Simulation summary

| Compound | Space group | Case | Method | Ionization potential [eV] | measured |
|---|---|---|---|---|---|
| GaAsP2Se6 | R3 | sheet, 1 layer | r2SCAN+rVV10 | 5.37 | - |
| Sr2HfSnO6 | No. 87 | (100)-oriented surface, thickness t = 5.8 Å | DFT-HSE06 | 6.34 | - |
| wolframite-type MgWO4 | No. 13 | (001)-oriented surface, thickness t = 10.0 Å | DFT-PBEsol | 7.53 | - |
| Mg2Ge3O8 | - | (100) film, about 10 Å thick (on the ordered crystal's own axes) | LAK | 5.93 | - |
| Pb5S3SeTe | R3m | (11-20) surface, 4.3 Å film | HSEsol | 5.15 | - |
| ordered In0.5Ga0.5N | No. 156 | (11-20)-oriented surface, thickness t = 8.4 Å | HSE06@PBE | 6.14 | - |
| Zn2PBr | No. 156 | 2D sheet, 3-layer stack | PBEsol+D3(BJ) | 4.16 | - |
| ordered Sn0.75Ge0.25S2 | No. 10 | 2D sheet, 1-layer-thick film | rev-vdW-DF2 | 6.78 | - |
| α-cristobalite-like CO2 | No. 92 | (100)-oriented surface, thickness t = 8.2 Å | DFT-PBE | 9.33 | - |
| AgBiO2 | No. 12 | (010)-oriented surface, thickness t = 5.3 Å | DFT (LDA) | 5.08 | - |
| ordered Si0.5Ge0.5C | No. 115 | (100)-oriented surface, H-terminated 11.0 Å slab | DFT-PBEsol | 4.70 | - |
| orthorhombic GeSe | - | 2D sheet, 1-layer-thick film | rev-vdW-DF2 | 4.67 | GeSe (orthorhombic (GeS-type, Pnma)): ionisation energy 5.47 eV (photoemission) |
| chalcopyrite ZnGeAs2 | - | (110)-oriented surface, thickness t = 4.0 Å | DFT-PBE | 5.36 | - |
| Hg6Si2O7 | - | Zn_Hg defect (site 2 of 2) in a sheet, with 16.7% zinc | HSE06@PBE | 6.32 | - |
| chalcopyrite GaP0.5As0.5 | No. 122 | (110)-oriented surface, thickness t = 13.7 Å | DFT-PBEsol | 5.09 | - |
| cuprite Cu2O | - | (111)-oriented surface, thickness t = 9.8 Å | PBE+D3 | 4.89 | ionisation energy 5.78 eV ((111) face, 90 K, 6 eV laser photoemission) |